{"compound": "K2RhO2F", "space_group": "P-3m1", "method": "rSCAN", "theoretical band gap [eV]": 1.63}
{"compound": "Mg2CdZn2S5", "space_group": "I-4m2", "method": "DFT (LDA)", "theoretical band gap [eV]": 2.04}
{"compound": "Ca2Ti2SnSiO10", "space_group": "C2", "system": "+2.25% biaxial strain in the (010) plane, other dimensions held", "method": "rev-vdW-DF2", "theoretical band gap [eV]": 2.64}
{"compound": "ZrMoC2", "space_group": "P63/mmc", "method": "hybrid DFT (HSE06)", "theoretical band gap [eV]": 0.00}
{"compound": "Ba4Mg3ZnGe4", "space_group": "I-42m", "method": "hybrid DFT (HSE06)", "theoretical band gap [eV]": 0.00}
{"compound": "zircon-type LuPO4", "space_group": "I41/amd", "method": "hybrid DFT (HSE06)", "theoretical band gap [eV]": 8.03, "experiment": "optical gap 8.6 eV (host exciton creation energy)"}
{"compound": "MgGePAs", "space_group": "I212121", "method": "DFT (r2SCAN)", "theoretical band gap [eV]": 1.59}
{"compound": "Na2PoI6", "space_group": "I4/m", "method": "DFT-PBEsol", "theoretical band gap [eV]": 1.76}
{"compound": "Na2CdSnS4", "space_group": "I-4", "system": "+1.12% shear strain between [110] and [001]", "method": "hybrid DFT (HSE06)", "theoretical band gap [eV]": 3.01}
{"compound": "Zn2Ni3Si", "space_group": "R-3m", "method": "mBEEF", "theoretical band gap [eV]": 0.00}
{"compound": "L12 Ni3Fe", "space_group": "Pm-3m", "system": "+2.4% biaxial strain in the (001) plane", "method": "HSE12s", "theoretical band gap [eV]": 0.00}
{"compound": "Na2ZnGeSeS3", "space_group": "Cm", "system": "on the lattice of Na2ZnSnSeS3", "method": "DFT (LDA)", "theoretical band gap [eV]": 0.75}